Computed values

Within r²SCAN, BiN2SbSr6 (Fm-3m) is found to have a ν (Hill average) of 0.174, an isotropic aggregate V_P of 4.467 km/s, an isotropic aggregate V_S of 2.807 km/s and a Debye temperature Θ_D from the average sound velocity of 301.8 K.
Within optB86b-vdW, BiSn (Fm-3m) is found to have a ν (Hill average) of 0.303, an isotropic aggregate V_P of 3.049 km/s, an isotropic aggregate V_S of 1.621 km/s and a Debye temperature Θ_D from the average sound velocity of 170.8 K.
cubic GeMg2 was studied in LDA, where its ν (Hill average) equals 0.177, its isotropic aggregate V_P equals 6.124 km/s, its isotropic aggregate V_S equals 3.836 km/s and its Debye temperature Θ_D from the average sound velocity equals 455.3 K. In the lab, GeMg2 (Fm-3m) shows a Debye temperature of 363 K.
Within r²SCAN+rVV10, Cr2MgTe4 (Fd-3m) (at 5 GPa) is found to have a ν (Hill average) of 0.381, an isotropic aggregate V_P of 4.168 km/s, an isotropic aggregate V_S of 1.828 km/s and a Debye temperature Θ_D from the average sound velocity of 208.4 K.
Within PBE, K8SeO3 (Pm-3m) is found to have a ν (Hill average) of 0.366.
PtSiTi (F-43m) was studied in r²SCAN, where its ν (Hill average) equals 0.311, its isotropic aggregate V_P equals 5.634 km/s, its isotropic aggregate V_S equals 2.950 km/s and its Debye temperature Θ_D from the average sound velocity equals 383.3 K.
Within PBE, TiNiSi (F-43m) is found to have a ν (Hill average) of 0.259, an isotropic aggregate V_P of 7.438 km/s, an isotropic aggregate V_S of 4.241 km/s and a Debye temperature Θ_D from the average sound velocity of 576.6 K.
Within PBEsol, O3PbTi (Pm-3m) (on the lattice of PbZrO3) is found to have a ν (Hill average) of 0.232, an isotropic aggregate V_P of 4.770 km/s, an isotropic aggregate V_S of 2.818 km/s and a Debye temperature Θ_D from the average sound velocity of 383.2 K. When unstrained O3PbTi (phase not stated) is measured, the Poisson's ratio is 0.2 (approximate, ceramic with O3PbTi main phase). When unstrained O3PbTi (P4mm) is measured, the Debye temperature is 337 K (polycrystal, calorimetric, specific heat).
Within PBE, β1-AlCu3 (Fm-3m) (remark: doubtful) is found to have a ν (Hill average) of 0.381.
AgPt7 (Fm-3m) was studied in PBEsol, where its ν (Hill average) equals 0.360, its isotropic aggregate V_P equals 4.311 km/s, its isotropic aggregate V_S equals 2.017 km/s and its Debye temperature Θ_D from the average sound velocity equals 273.2 K.
cubic perovskite CaNbO3 was studied in LDA, where its ν (Hill average) equals 0.348, its isotropic aggregate V_P equals 7.863 km/s, its isotropic aggregate V_S equals 3.799 km/s and its Debye temperature Θ_D from the average sound velocity equals 549.5 K.
Heusler AlRu2Ta (Fm-3m) (on the lattice of MoRu2Al) was studied in PBEsol, where its ν (Hill average) equals 0.281, its isotropic aggregate V_P equals 6.455 km/s, its isotropic aggregate V_S equals 3.560 km/s and its Debye temperature Θ_D from the average sound velocity equals 491.5 K.